Ba2Hf2Se3Te3 in P-6m2, at 4 GPa; SevenNet-l3i5 (machine-learned potential); cell volume per atom 29.5 Å3/atom
ordered MoS₀.₅Se₁.₅ in #156; GFN1-xTB (tight binding) (remark: doubtful: it relaxed to a cell whose proportions differ from the given one's by over 8%); cell volume per atom 19.6 Å3/atom
NiAuIn₂ in #12; r2SCAN; cell volume per atom 19.7 Å3/atom
Fe₇Co₆Ni in #10, +1% (001) biaxial strain; PBE; cell volume per atom 11.6 Å3/atom
InBP₂ in #115; PBEsol; cell volume per atom 17.5 Å3/atom
Zr₃Si₃N₈ in #166, +1.5% uniaxial strain parallel to [112̄0]; PET-OMAD-S (machine-learned potential); cell volume per atom 10.9 Å3/atom
GaPO4 in I-4; PBE+D3; cell volume per atom 14.7 Å3/atom [expt.: GaPO4 (P3121): volume 12.74 Å³/atom (293 K, diffraction)]
PdIn in Pm-3m; PW91; cell volume per atom 18.3 Å3/atom
MgCo₃Ni₃Sn₆ in #35; PBEsol; cell volume per atom 15.8 Å3/atom
cubic PbTiO3 in Pm-3m, at 12 GPa; PW91; cell volume per atom 11.8 Å3/atom [expt.: PbTiO3 (P4mm) at ambient pressure: volume 12.62 Å³/atom (298 K, diffraction)]
ordered InP₀.₅Sb₀.₅ in #115; r2SCAN; cell volume per atom 30.2 Å3/atom
hexagonal rubidium magnesium fluoride in #194, +2.4% (0001) biaxial strain; PET-OMat-S (machine-learned potential); cell volume per atom 15.2 Å3/atom
alpha-quartz SiO2 in P3221; PW91; cell volume per atom 13.5 Å3/atom [expt.: volume 12.56 Å³/atom (298 K, diffraction)]
BaSrHfZrO₆ in #216; LAK; cell volume per atom 14.7 Å3/atom
SrPb in #63, +2% uniaxial strain parallel to [100]; MACE-MPA-0 (machine-learned potential); cell volume per atom 37.6 Å3/atom [expt.: unstrained SrPb (Cmcm): volume 35.66 Å³/atom (diffraction)]
SrSnNbTiO₆ in #216, +0.75% (001) biaxial strain; PBE; cell volume per atom 13.0 Å3/atom
carbon dioxide in #5; PBEsol; cell volume per atom 9.2 Å3/atom [expt.: CO2 (Pa-3): volume 14.82 Å³/atom (150 K, diffraction)]
VMo₃Ge₄Si₄ in #44; revTPSS; cell volume per atom 13.9 Å3/atom
antiperovskite Y₃TlC; PBEsol; cell volume per atom 23.0 Å3/atom
WTaAg₂ in #44, at 6 GPa; SevenNet-0 (machine-learned potential); cell volume per atom 16.6 Å3/atom
GeBiSbTe₄ in #3, -1.2% (001) biaxial strain; LDA; cell volume per atom 31.4 Å3/atom
HfMoTi₂O₈ in #12; PBEsol; cell volume per atom 11.1 Å3/atom
ZrSi5Ge6 in Pmm2; PBEsol; cell volume per atom 22.4 Å3/atom
ordered Si₀.₅Ge₀.₅ in #164; GFN1-xTB (tight binding); cell volume per atom 23.0 Å3/atom
ordered Sn₀.₅Ge₀.₅C₇ in #115, -1% (001) biaxial strain; MACE-MPA-0 (machine-learned potential); cell volume per atom 7.3 Å3/atom
Ga6Se7 in P21/m, at 8 GPa; PBEsol; cell volume per atom 18.7 Å3/atom
SnSi₂Ge₃ in #44; PBEsol; cell volume per atom 23.5 Å3/atom
Ta₂WCN₂ in #38, +0.8% (100) biaxial strain; PET-MAD-S 1.6 (machine-learned potential); cell volume per atom 10.9 Å3/atom
defect chalcopyrite cadmium gallium selenide, -1% (001) biaxial strain; SevenNet-l3i5 (machine-learned potential); cell volume per atom 26.9 Å3/atom [expt.: unstrained CdGa2Se4 (I-4): volume 25.28 Å³/atom (diffraction)]
silicon-XII; PBE; cell volume per atom 18.2 Å3/atom [expt.: Si (Fd-3m): volume 20.02 Å³/atom (300 K, diffraction)]
ordered Ge₀.₂₅Si₀.₇₅O₂ in #71; PBE; cell volume per atom 8.5 Å3/atom
B₂AsSb in #160; PBE; cell volume per atom 16.3 Å3/atom